Simulation summary

At the HSE level, ZrTi2N4 (space group Cmcm) shows a calculated band gap of 0.0 eV.
At the MGGAC level, the (010) surface of AuAsTe4 (space group C2/m) (4.2 Å film) (remark: doubtful) shows a density of states within about 0.2 eV of the Fermi level of 0.615 states/eV per atom.
At the SG4 level, the (010) surface of Zr2IrZn (space group P21/m) (8.6 Å film) (remark: doubtful: it includes the strain energy of another functional's geometry) shows a surface energy of 2.0 J/m².
At the HSE level, the (110) surface of Sc5Ru4In (space group P4/mmm) (9.1 Å film) shows a work function of 4.0 eV.
At the r²SCAN level, Mg3Ag4Al (space group I4/mmm) shows a formation energy of -0.2 eV per atom.
At the HSE level, a C atom occupying an O lattice site (next to 1 Ta) in Ta<sub>3</sub>CaBa<sub>4</sub>O<sub>12</sub> (space group Im-3m) (8.33% C doping) shows a density of states within about 0.4 eV of the Fermi level of 0.131 states/eV per atom.
According to r²SCAN, a neutral Pt monovacancy (next to 8 Al, 1 Ni and 5 Pt) in Al<sub>6</sub>Ni<sub>3</sub>Pt<sub>2</sub>Ir (space group P4mm) (48-atom supercell) has a mean outward shift of the defect site's first shell of neighbours of -0.075 Å and a largest shift of a host atom of 0.313 Å.
According to PET-MAD-S 1.6 (machine-learned potential), CdCaC<sub>4</sub>N<sub>4</sub>S<sub>4</sub> (space group C2) has an elastic Debye temperature of 199.8 K.
At the r²SCAN level, Mo substituting for Nb (site 1 of 3) in Nb5Ru (space group C2/m) (1 in 20) shows a substitution energy of 0.4 eV.
At the GGA-PBEsol level, the (010) surface of Ba3Sc2Bi4 (space group C2/m) (9.9 Å film) shows an electron affinity of 3.2 eV.
According to r²SCAN, a neutral vanadium monovacancy in Cr<sub>2</sub>WV (space group Fm-3m) (32-atom supercell) has a mean outward shift of the defect site's first shell of neighbours of -0.007 Å and a largest shift of a host atom of 0.021 Å.
According to LDA, In6GaN7 (space group R-3) has a calculated gap between filled and empty levels of 0.111 eV.
According to PET-OMat-S (machine-learned potential), Al<sub>4</sub>GaFe<sub>15</sub> (space group P4/mmm) has a shear modulus (Hill average) of 53.19 GPa, a Young's modulus (Hill average) of 140.0 GPa, an elastic constant C11 of 146.1 GPa, an elastic constant C12 of 117.2 GPa, an elastic constant C13 of 116.7 GPa and an elastic constant C33 of 147.2 GPa.
At the HSE level, a Zn atom occupying an Al lattice site (next to 3 As and 1 P) in Al<sub>3</sub>Ga<sub>5</sub>P<sub>6</sub>As<sub>2</sub> (space group Cm) (1 out of 6) (remark: doubtful: it includes the strain energy of another functional's geometry) shows a substitution energy of 1.6 eV.
At the GGA-PBEsol level, ReCs<sub>3</sub>O<sub>4</sub> (100) (space group I-42m) (d<sub>slab</sub> = 13.4 Å) shows an electron affinity of 1.8 eV.
At the r2SCAN+SOC level, RhIrLaSb<sub>2</sub> (100) (space group P4/nmm) (d<sub>slab</sub> = 9.1 Å) (remark: doubtful: it includes the strain energy of another functional's geometry) shows a surface energy of 0.9 J/m².
At the GGA-PBEsol level, a (110)-oriented film of LaO (approximately 10 Å thick, with Er on the outermost La sites) shows a work function of 2.3 eV.
According to GGA-PBEsol, CuAl2-type Cr<sub>2</sub>B has a volume of 9 Å³ per atom. When it is measured, the volume is 9.67 Å³/atom (diffraction).
According to r²SCAN, a neutral Ni monovacancy in Ni<sub>2</sub>Co (space group Immm) (27-atom supercell) has a density of states within about 0.4 eV of the Fermi level of 0.908 states/eV per atom, a spin polarisation near the Fermi level of -69.61 %, a net spin moment of the cell of 29.46 μB and a largest spin moment on one atom of 2.101 μB.
According to HSE, CuAuLa<sub>2</sub> (100) (space group Pmn2<sub>1</sub>) (d<sub>slab</sub> = 9.3 Å) has a calculated band gap of 0.0 eV.
At the PET-MAD-S 1.6 (machine-learned potential) level, IrSr<sub>2</sub> (110) (space group Fm-3m) (d<sub>slab</sub> = 7.6 Å) shows a surface energy of 0.7 J/m².
According to WC, MgHN (space group Ama2) (remark: doubtful: it includes the strain energy of another functional's geometry) has a formation energy of -0.7 eV per atom.
At the r²SCAN level, a P atom occupying a Ge lattice site (next to 1 Ge and 3 Si) in SnGeSi<sub>4</sub> (space group P3m1) (1 out of 6) shows a substitution energy of 0.7 eV.
At the r²SCAN level, Zn3GeSb4 (space group I-42m) shows a lattice constant a of 5.954 Å and a lattice constant c of 12.61 Å.